Calculated properties

WReO6 [No. 127] by PET-OMAD-S (machine-learned potential) (remark: without LO-TO splitting) -> highest optical phonon frequency at Γ 1019 1/cm
marcasite FeS2 [No. 58] by HSE -> calculated energy gap 2.3 eV
TiPtSi2 [No. 123] by BLYP -> density of electronic states g(E) within roughly 0.2 eV on either side of the Fermi level 0.627 states/eV per atom, average electron speed at the Fermi level 4.258 10⁵ m/s
Y2Co2O3S3 [No. 115] by GGA-PBEsol -> heat of formation -1.5 eV per atom
ZrWCu6 [No. 25] by MACE-MPA-0 (machine-learned potential) -> polycrystalline shear modulus in the Voigt-Reuss-Hill approximation 46.09 GPa, E_Hill 125.8 GPa
PtGe [No. 198] by GGA-PBE -> average volume per atom 17 Å^3/atom [lab value: PtGe (Pnma): volume 16.14 Å³/atom (diffraction)]
Y2ScAlO6 [No. 123] by r²SCAN -> calculated energy gap 2.9 eV
PbCdSe2 [No. 156] by GGA-PBEsol (remark: without LO-TO splitting) -> highest optical phonon frequency at Γ 186 1/cm